When alpha-PbO2-type tin dioxide (Pbcn, No. 60) is calculated with G0W0 with the Wannier-Mott model (from r2SCAN) (remark: with the binding by the Wannier-Mott model), the calculated E_g^opt (G0W0+BSE) is 3.55 eV and the lowest zero-momentum exciton energy E_X (G0W0/BSE) is 3.55 eV. In the lab, SnO2 (Pbcn) shows a band gap of 3.74 eV (film, optical transmission).
We ran G0W0 with the Wannier-Mott model (from r2SCAN) on LiBaSr2CuSc2O5Te2 (I-4m2, No. 119) (remark: with the binding by the Wannier-Mott model) and found that its calculated E_g^opt (G0W0+BSE) is 3.13 eV and its lowest zero-momentum exciton energy E_X (G0W0/BSE) is 3.21 eV.